Computed values

formula, symmetry, case, method, mean atomic volume [Å³/atom], measured
trigonal Ge2Sb2Te5, -, -, r2SCAN+rVV10, 30.3, -
reidite (ZrSiO4), No. 88, -, r2SCAN, 9.9, volume 10.09 Å³/atom (diffraction)
K2TlGdI6, No. 14, -, r2SCAN, 44.7, -
Sc3Si5, No. 189, -, PBEsol, 16.3, -
HfCd8Sn3Ge4P16, I-4, -, r2SCANh, 23.8, -
TiIr31, Pm-3m, no spin, r2SCAN, 14.2, -
ZnGa2GeN4, No. 31, -, r2SCAN+rVV10, 11.3, -
FeSn(BO3)2, R-3, -, r2SCAN+U, 9.9, -